Calculated properties

PBEsol run on Sb2Te3 (P21/m) finished: ΔHf = -0.08 eV/atom; vs experiment: Sb2Te3 (R-3m): formation enthalpy = -59.05 kJ/mol (powder, 298 K, EMF with glycerol electrolyte)
GAM run on CsLiS2 (#44) finished: ΔHf = -0.73 eV/atom
PBEsol run on TlScCl2F4 (#12) finished: ΔHf = -2.38 eV/atom
HSE06 run on AlGa3GeAs2Se (#8) finished: ΔHf = -0.44 eV/atom
r²SCAN run on CaCuZn2 (#160) finished: ΔHf = -0.22 eV/atom
SCAN run on ScNbS4 (C2/m) (remark: doubtful: it includes the strain energy of another functional's geometry) finished: ΔHf = -1.35 eV/atom
HSE06 run on MgCd2ZnTe4 (#160) finished: ΔHf = -0.70 eV/atom
LDA run on SrCaAl2 (#38) finished: ΔHf = -0.26 eV/atom
rSCAN run on LaAlSeS (#6) finished: ΔHf = -1.63 eV/atom
MS-PBEl run on WPd3Cu2 (#123) finished: ΔHf = -0.09 eV/atom
TM run on SrSn2S3 (#164) finished: ΔHf = -1.05 eV/atom
r²SCAN run on Sr8PtAu (C2/m) finished: ΔHf = -0.40 eV/atom
SOGGA run on GeSb3 (#166) (remark: doubtful: it relaxed to a cell whose proportions differ from the given one's by over 8%) finished: ΔHf = 0.07 eV/atom
PBEsol+D3(BJ) run on zinc gallate spinel (remark: doubtful: it includes the strain energy of another functional's geometry) finished: ΔHf = -1.90 eV/atom
MS0 run on YPt4CuGa2 (#123) (remark: doubtful: it includes the strain energy of another functional's geometry) finished: ΔHf = -0.67 eV/atom
LDA run on LuAlWO6 (#149) (remark: doubtful: it includes the strain energy of another functional's geometry) finished: ΔHf = -3.16 eV/atom
MACE-MPA-0 (machine-learned potential) run on Ba2InBiO6 (R-3) finished: ΔHf = -2.04 eV/atom
r²SCAN run on Ga2AlP3 (#36) finished: ΔHf = -0.59 eV/atom
MS-PBEl run on NbWGe2Si2 (P4mm) finished: ΔHf = -0.27 eV/atom
HSE06 run on Ba2AlNbO6 (Fm-3m) finished: ΔHf = -3.09 eV/atom
r2SCAN+D3(BJ) run on LuAlBr5Cl (#1) finished: ΔHf = -1.91 eV/atom
r2SCAN+SOC run on ScWF6 (Fm-3m) finished: ΔHf = -3.03 eV/atom
WC run on CsKPdCl4 (#47) (remark: doubtful: it includes the strain energy of another functional's geometry) finished: ΔHf = -1.43 eV/atom
PET-OMat-S+D3(BJ) (machine-learned potential) run on CaAg2SiTe4 (I-42m) (remark: doubtful: it relaxed to a cell whose proportions differ from the given one's by over 8%) finished: ΔHf = -0.35 eV/atom
MACE-MPA-0 (machine-learned potential) run on Cs2BaMnBr6 (P-3m1) finished: ΔHf = -1.77 eV/atom
LDA run on Ru2Al2Ge (#164) (remark: doubtful: it includes the strain energy of another functional's geometry) finished: ΔHf = -0.38 eV/atom
r²SCAN run on CsRb3O4 (#5) finished: ΔHf = -1.12 eV/atom
PBEsol run on Al4In3Ga (#123) finished: ΔHf = 0.13 eV/atom
LDA run on NbMoIr2Al4 (#115) finished: ΔHf = -0.40 eV/atom
LDA run on NbSn2S6 (#148) (remark: doubtful: it includes the strain energy of another functional's geometry) finished: ΔHf = -0.67 eV/atom
r²SCAN run on Sr2MgIn3 (Cm) finished: ΔHf = -0.52 eV/atom
PBEsol run on B5N2P2As (#160) finished: ΔHf = -0.20 eV/atom